formula; space group; system; method; remark; result; measured
GeSSe; -; sheet; WC; doubtful; VBM depth below vacuum 6.3 eV; -
hexagonal Mo3VTe8; P-6m2; +1.5% (0001) biaxial strain; rev-vdW-DF2; -; magnetization M 0.1 μB per atom; -
tetragonal yttrium niobate; I4_1/a; -; GGA-PBEsol; -; total (electronic + ionic) dielectric constant 21; -
rhombohedral Hf3VC2N2; R3m; -; LAK; -; D(E) averaged from about 0.2 eV below to about 0.2 eV above E_F 0.325 states/eV per atom; -
LaScB2O6; R-3; -; r2SCAN meta-GGA; -; direction-averaged hole mass m_h (harmonic mean) 1.882 m_0; -
defect chalcopyrite HgGa2Se4; I-4; -; r2SCAN meta-GGA; -; lowest zone-center optical phonon frequency (negative if imaginary) 47.45 cm^-1; -
LiZrS2; R3m; -; PET-OMat-S (machine-learned potential); without LO-TO splitting; maximum zone-center phonon frequency (no LO-TO splitting) 338 cm^-1; -
alpha-PbO2-type tin dioxide; -; -; GGA-PBE; -; "theoretical density 6.811 g/cm3; average distance from each atom to its closest neighbor 2.059 Å; a 4.778 Å; unit-cell parameter b 5.810 Å; unit cell dimension c 5.293 Å; average distance from the Sn site to its 6 nearest neighbors 2.091 Å"; "a = 4.714, b = 5.727, c = 5.214 Å (powder, X-ray diffraction, on the paper's own axes); SnO2 (cassiterite, P42/mnm): density = 6.95 g/cm³ (single crystal)"